{"compound": "(110) TiNbRuAl₂ surface", "space_group": "I4mm", "system": "6.5 Å film", "method": "GGA-PBEsol", "work function Φ [eV]": 4.30}
{"compound": "(001) C49 HfSi₂ surface", "space_group": "Cmcm", "system": "5.5 Å film", "measured": "HfSi2 (Cmcm): work function = 4.51 eV (298 K)", "method": "GGA-PBEsol", "work function Φ [eV]": 4.39}
{"compound": "(101̄0) HfN surface", "space_group": "P6₃/mmc", "system": "5.4 Å film", "measured": "HfN (Fm-3m): work function = 3.7 eV", "method": "r²SCAN", "remark": "doubtful", "work function Φ [eV]": 4.01}
{"compound": "1T-PtSe₂", "space_group": "P3̄m1", "system": "atomically thin sheet, 3 layers", "method": "vdW-DF-cx", "work function Φ [eV]": 4.80}
{"compound": "TaNbC", "space_group": "P3m1", "system": "(11-20) surface, 4.7 Å film", "method": "GGA-PBE", "work function Φ [eV]": 3.58}
{"compound": "(010) Ta₂VC₃ surface", "space_group": "Immm", "system": "10.9 Å film", "method": "GGA-PBE", "work function Φ [eV]": 3.98}
{"compound": "(100) MoSi2-type FeAl₂ surface", "system": "8.9 Å film", "method": "GGA-PBE", "remark": "doubtful", "work function Φ [eV]": 4.18}
{"compound": "(100) CeAuSb₂ surface", "space_group": "P4/nmm", "system": "4.4 Å film", "method": "GGA-PBEsol", "work function Φ [eV]": 4.09}
{"compound": "graphite (C)", "space_group": "P6₃/mmc", "system": "atomically thin sheet, 2 layers", "measured": "C (graphene, P63/mmc): work function = 4.6 eV (monolayer)", "method": "rev-vdW-DF2", "remark": "doubtful", "work function Φ [eV]": 4.45}
{"compound": "RuIr", "system": "thin (110)-oriented layer, about 8 Å thick ({100} on the underlying cubic axes)", "method": "GGA-PBEsol", "work function Φ [eV]": 5.37}
{"compound": "LaCoSi", "system": "thin (100)-oriented layer, about 8 Å thick (on the ordered crystal's own axes)", "method": "DFT-LDA", "work function Φ [eV]": 3.26}
{"compound": "(100) ordered Ta₀.₅Nb₀.₅P surface", "space_group": "Imm2", "system": "10.0 Å film", "method": "r²SCAN", "work function Φ [eV]": 4.70}
{"compound": "(001) orthorhombic Ti₃Sn surface", "system": "7.0 Å film", "method": "GGA-PBEsol", "work function Φ [eV]": 4.30}
{"compound": "RuTi", "system": "(110) film, about 9 Å thick", "method": "GGA-PBEsol", "work function Φ [eV]": 4.66}
{"compound": "(110) NbP surface", "space_group": "I4₁md", "system": "4.7 Å film", "method": "GGA-PBE", "work function Φ [eV]": 4.67}
{"compound": "TaN", "system": "thin (112̄0)-oriented layer, about 7 Å thick, with Nb for the outermost Ta", "method": "GGA-PBEsol", "work function Φ [eV]": 4.07}